DFT results

| Crystal | Space group | Case | Method | Remark | Result | measured |
|---|---|---|---|---|---|---|
| ordered W0.5Mo0.5S1.5Se0.5 | Pmc2_1, orthorhombic | - | r2SCAN+D3(BJ) | - | lattice constant a 3.203 Å; lattice constant b 5.540 Å; lattice constant c 12.57 Å | - |
| C15 NbCr2 | Fd-3m | Pb substituting for Nb, 1 in 8 | r2SCAN | - | lattice constant a 6.928 Å; mean distance from the doped site to its 16 nearest neighbours 2.908 Å; change in volume per atom 0.614 % | - |
| Ga5Al3N7P | P3m1, trigonal | - | r2SCAN | - | lattice constant a 3.227 Å; lattice constant c 21.35 Å | - |
| Hf6VC7 | C2/m | - | r2SCAN | - | lattice constant a 5.613 Å; lattice constant b 3.241 Å; lattice constant c 18.52 Å | - |
| NbRu3 | I4/mmm, tetragonal | - | r2SCAN | - | lattice constant a 3.856 Å; lattice constant c 7.831 Å | - |
| Cd2Zn4S3Se3 | Pm | I substituting for Se (site 2 of 3), 1 in 6 | r2SCAN | - | lattice constant a 7.061 Å; lattice constant b 3.997 Å; lattice constant c 10.10 Å; mean distance from the doped site to its 4 nearest neighbours 2.937 Å; change in volume per atom 3.466 % | - |
| hexagonal ZrO | P-62m, hexagonal | - | r2SCAN | - | lattice constant a 5.286 Å; lattice constant c 3.191 Å; density 6.918 g/cm³; mean distance to the nearest neighbour 2.184 Å; mean distance from Zr to its 3 nearest neighbours 2.224 Å | - |
| MgCN2 | I-42d | B substituting for C, 1 in 8 | HSE06 | - | lattice constant a 9.001 Å; lattice constant c 5.562 Å; mean distance from the doped site to its 2 nearest neighbours 1.322 Å; change in volume per atom 0.198 % | - |
| ZrTaO4 | P-1, triclinic | titanium atom occupying a zirconium lattice site (TiZr), 1 in 6 | r2SCAN | - | lattice constant a 4.806 Å; lattice constant b 5.760 Å; lattice constant c 5.768 Å; mean distance from the doped site to its 6 nearest neighbours 2.107 Å; change in volume per atom -1.417 % | - |
| low-pressure Mg3BN3 | - | rhodium atom occupying a magnesium lattice site (RhMg) (3-fold site), 1 in 24 | r2SCAN | - | lattice constant a 3.514 Å; lattice constant c 16.18 Å; mean distance from the doped site to its 3 nearest neighbours 2.016 Å; change in volume per atom -0.103 % | - |
| tetragonal KN3 | I4/mcm | - | HSE06 | - | lattice constant a 6.156 Å; lattice constant c 7.175 Å; density 1.982 g/cm³; mean distance to the nearest neighbour 1.629 Å; mean distance from K to its 8 nearest neighbours 2.993 Å | a = 6.113 Å (diffraction), density 2.038 g/cm³ |
| Y3Sc4AlN8 | P2, monoclinic | - | r2SCAN | - | lattice constant a 5.674 Å; lattice constant b 6.523 Å; lattice constant c 5.681 Å | - |
| brownmillerite-type Ca2Al2O5 | - | carbon atom occupying an aluminum lattice site (CAl) (4-fold site), 1 in 8 | HSE06 | - | lattice constant a 14.60 Å; lattice constant b 5.294 Å; lattice constant c 5.234 Å; mean distance from the doped site to its 4 nearest neighbours 1.743 Å; change in volume per atom -0.390 % | - |
| NbMo3S4Se4 | P-6m2, hexagonal | chlorine atom occupying a selenium lattice site (ClSe) (next to 3 Nb), 1 in 16 | r2SCAN+D3(BJ) | - | lattice constant a 3.266 Å; lattice constant c 25.21 Å; mean distance from the doped site to its 3 nearest neighbours 2.534 Å; change in volume per atom -0.248 % | - |
| Sn3GeSi10 | Cm, monoclinic | - | r2SCAN | - | lattice constant a 13.34 Å; lattice constant b 4.002 Å; lattice constant c 12.11 Å | - |
| Y3C2 | P-3m1 | - | r2SCAN | - | lattice constant a 3.634 Å; lattice constant c 9.306 Å; density 4.535 g/cm³; mean distance to the nearest neighbour 2.436 Å; shortest distance between two atoms 2.385 Å | - |
| Rh3Pt | I4/mmm, tetragonal | - | r2SCAN | - | lattice constant a 3.833 Å; lattice constant c 7.678 Å | - |
| breyite (CaSiO3) | P-1, triclinic | antimony atom occupying a silicon lattice site (SbSi) (site 1 of 3), 1 in 6 | HSE06 | - | lattice constant a 6.697 Å; lattice constant b 6.833 Å; lattice constant c 9.332 Å; mean distance from the doped site to its 4 nearest neighbours 1.959 Å; change in volume per atom 3.781 % | - |
| SrCu2O4 | I4_1/a, tetragonal | nickel atom occupying a copper lattice site (NiCu), 1 in 8 | HSE06 | - | lattice constant a 5.968 Å; lattice constant c 9.410 Å; mean distance from the doped site to its 4 nearest neighbours 1.814 Å; change in volume per atom 0.027 % | - |
| MnRhCoSi | F-43m, cubic | gallium atom occupying a cobalt lattice site (GaCo), 1 in 8 | r2SCAN | - | lattice constant a 5.828 Å; mean distance from the doped site to its 8 nearest neighbours 2.594 Å; change in volume per atom 1.702 % | - |
| mitrofanovite Pt3Te4 | - | - | r2SCAN | - | lattice constant a 4.008 Å; lattice constant c 36.92 Å; density 10.63 g/cm³; mean distance to the nearest neighbour 2.648 Å; shortest distance between two atoms 2.613 Å | a = 3.99, c = 35.4 Å (trigonal layered mitrofanovite, single crystal, hexagonal setting, synchrotron X-ray diffraction) |
| AgGaPtO4 | Imma, orthorhombic | manganese atom occupying a silver lattice site (MnAg), 1 in 4 | r2SCAN | - | lattice constant a 5.981 Å; lattice constant b 6.460 Å; lattice constant c 8.661 Å; mean distance from the doped site to its 4 nearest neighbours 2.086 Å; change in volume per atom -1.125 % | - |
| Mn3Si | Fm-3m | Ag substituting for Mn (next to 4 Mn and 4 Si), 1 in 24 | PBEsol | doubtful | lattice constant a 5.599 Å; mean distance from the doped site to its 8 nearest neighbours 2.531 Å; change in volume per atom 1.869 % | - |
| CsRb2BiF6 | R3, rhombohedral | zirconium atom occupying a bismuth lattice site (ZrBi), 1 in 4 | PBEsol | - | lattice constant a 6.899 Å; lattice constant c 16.73 Å; mean distance from the doped site to its 6 nearest neighbours 2.019 Å; change in volume per atom -1.696 % | - |
| HfNb2C2 | C2/m | V substituting for Nb, 1 in 14 | r2SCAN | - | lattice constant a 5.406 Å; lattice constant b 9.852 Å; lattice constant c 3.218 Å; mean distance from the doped site to its 4 nearest neighbours 2.085 Å; change in volume per atom -0.889 % | - |
| NbW3S6Se2 | P-6m2 | - | r2SCAN+rVV10 | - | lattice constant a 3.233 Å; lattice constant c 25.22 Å | - |
| Cs2MgBr4 | I4/mmm, tetragonal | - | HSE06 | - | lattice constant a 5.441 Å; lattice constant c 17.78 Å; density 3.847 g/cm³; mean distance to the nearest neighbour 2.974 Å; shortest distance between two atoms 2.662 Å | - |
| Fe2Co | P-6m2, hexagonal | - | r2SCAN | - | lattice constant a 2.430 Å; lattice constant c 11.60 Å | - |
| WMo5Co7 | R3m, rhombohedral | niobium atom occupying a tungsten lattice site (NbW), 1 in 4 | PBEsol | - | lattice constant a 4.695 Å; lattice constant c 25.17 Å; mean distance from the doped site to its 16 nearest neighbours 2.778 Å; change in volume per atom 0.275 % | - |
| stannite-type Cu2CdGeTe4 | - | magnesium atom occupying a copper lattice site (MgCu), 1 in 8 | r2SCAN | - | lattice constant a 6.237 Å; lattice constant c 12.11 Å; mean distance from the doped site to its 4 nearest neighbours 2.775 Å; change in volume per atom 2.673 % | - |
| Ti8C3N2 | C2/m | Pb substituting for Ti (next to 3 C and 1 N), 1 in 16 | r2SCAN | - | lattice constant a 10.63 Å; lattice constant b 6.036 Å; lattice constant c 5.405 Å; mean distance from the doped site to its 4 nearest neighbours 2.488 Å; change in volume per atom 3.131 % | - |
| TiWRu3Co3 | P-4m2, tetragonal | - | r2SCAN | - | lattice constant a 3.707 Å; lattice constant c 7.383 Å | - |